DFT results

Task: estimate the DFT (PBE) result for IrAg₂Mn₉N₃ (No. 164).
Answer: density ρ 8.340 g/cm^3, mean NN distance 2.144 Å, a-axis length 5.617 Å, unit-cell parameter c 6.882 Å, average distance between Ir and its 12 nearest neighbours 2.778 Å and average distance between Ag and its 12 nearest neighbours 2.826 Å

Q: What does DFT (PBEsol) give for Ti₇CN₆ (No. 166)?
A: The E_f is -1.82 eV/atom.

Q: What does DFT (PBEsol) give for a MoWSi₄(100) slab (No. 12) (d_slab = 15.6 Å)?
A: The WF is 4.52 eV.

Q: What does DFT (PBEsol) give for the (11-20) surface of FePd (R-3m) (9.3 Å film)?
A: The near-Fermi-level density of states (DOS, window half-width ≈ 0.2 eV) is 0.867 states/eV per atom, the spin polarisation in the vicinity of the Fermi level is -62.92 % and the highest spin moment of any atom is 3.018 Bohr magnetons.

Task: estimate the MACE-MPA-0 (machine-learned potential) result for substitutional Mn on the Ni site (Mn(Ni)) in NiFe₃ (No. 225) (on 1 of 8 sublattice sites).
Answer: ΔE_sub 0.03 eV

Task: estimate the PET-OMAD-S (machine-learned potential) result for a neutral Hf-on-Al antisite (site 2 of 4) in Al4HfZrC5 (R3m) (33-atom cell, from the pure elements).
Answer: formation enthalpy -0.30 eV

Task: estimate the PET-OMat-S (machine-learned potential) result for CsTlP2S6 (Imm2) (remark: doubtful: it relaxed to a cell whose proportions differ from the given one's by over 8%).
Answer: lowest zone-center optical phonon frequency (negative if imaginary) 17.89 cm-1

Q: What does PET-OMAD-S (machine-learned potential) give for Pb substituting for Ta (site 2 of 2) in Ta3NbC4 (Cmmm) (1 in 12)?
A: The ΔE_sub is 7.44 eV.

Q: What does DFT (r2SCAN) give for Al₅AsSb₄ (No. 8)?
A: The E_f is -0.31 eV/atom.

Task: estimate the DFT (PBEsol) result for a neutral Zn-site vacancy (V(Zn)) in Zn₂Mg₃O₅ (No. 166) (periodic cell with 40 atoms).
Answer: average outward breathing displacement of the defect's nearest neighbours 0.084 Å and greatest distance moved by any host atom 0.101 Å

Q: What does r²SCAN+rVV10 give for B substituting for C in C (Fmmm) (1 in 64)?
A: The a-axis length is 2.462 Å, the cell length b is 4.262 Å, the unit-cell parameter c is 6.737 Å, the mean distance between the dopant and its 3 nearest neighbours is 1.481 Å and the volume change per atom is 0.871 %.

Q: What does PBEsol+D3(BJ) give for a 2D slab of Ge₅SiAsP₅ (No. 8) (2-layer slab) (remark: doubtful)?
A: The ionization potential (IP) is 5.08 eV.

Task: estimate the LAK result for the (111) surface of Cs2SnI6 (Fm-3m) (20.9 Å film).
Answer: electron affinity χ 5.14 eV

Task: estimate the PBE+D3(BJ) result for bismuth telluride (No. 166).
Answer: volume per atom 33.6 Å3/atom
As measured, it has a volume of 33.87 Å³/atom (diffraction).

Q: What does RPBE give for the (010) surface of InAlO3 (Cc) (9.1 Å film) (remark: doubtful: the cells may differ in a second way, such as a distortion that only some of them made, so their differences needn't come from the stated change)?
A: The electron affinity χ is 4.29 eV.

Task: estimate the MACE-MPA-0 (machine-learned potential) result for the (101) facet of tetrataenite (FeNi) (d_slab = 10.3 Å).
Answer: surface formation energy 2.27 J/m2

Task: estimate the PET-OMAD-S (machine-learned potential) result for a ZrHfC₂(100) slab (No. 129) (d_slab = 9.8 Å).
Answer: surface formation energy 3.50 J/m2

Task: estimate the DFT (PBEsol) result for substitutional Bi on the Pb site (Bi(Pb)) in Sn₂PbAu₂Mg (No. 160) (on 1 of 4 sublattice sites).
Answer: near-Fermi-level density of states (DOS, window half-width ≈ 0.4 eV) 0.380 states/eV per atom

Task: estimate the DFT (LDA) result for a CaAl2Si2-type Cd₂BaAs₂(101̄1) slab (No. 164) (d_slab = 6.9 Å).
Answer: calculated E_g 0.69 eV
Experiment gives bulk Cd2BaAs2 (P-3m1) a band gap of 0.73 eV (powder, photoluminescence).

Q: What does WC give for Zn₃CdMg₂O₆ (No. 157) (remark: doubtful: it includes the strain energy of another functional's geometry)?
A: The ΔE_mix vs. P3m1 CdZnO₂ and P3m1 MgZnO₂ is -10.56 meV/atom.

Q: What does DFT (PBEsol) give for PtPdAs₄ (No. 2)?
A: The E_f is -0.31 eV/atom.

Q: What does DFT (PBEsol) give for Al₂In₂As₃Sb (No. 38)?
A: The E_f is -0.22 eV/atom.

Task: estimate the DFT (r2SCAN) result for substitutional B on the C site (B(C)) (site 4 of 6) in NbSi₅C₆ (No. 156) (on 1 of 24 sublattice sites).
Answer: a-axis length 3.130 Å, unit-cell parameter c 15.69 Å, mean distance between the dopant and its 4 nearest neighbours 1.930 Å and volume change per atom 0.951 %

Task: estimate the DFT (PBEsol) result for a (101)-oriented slab of FeMn (t_film ≈ 8 Å, surface ∥ parent {111}_cubic, outermost Mn → Pt) (remark: doubtful: the cells may be in different spin or electronic states, so their differences needn't come from the stated change).
Answer: WF 5.49 eV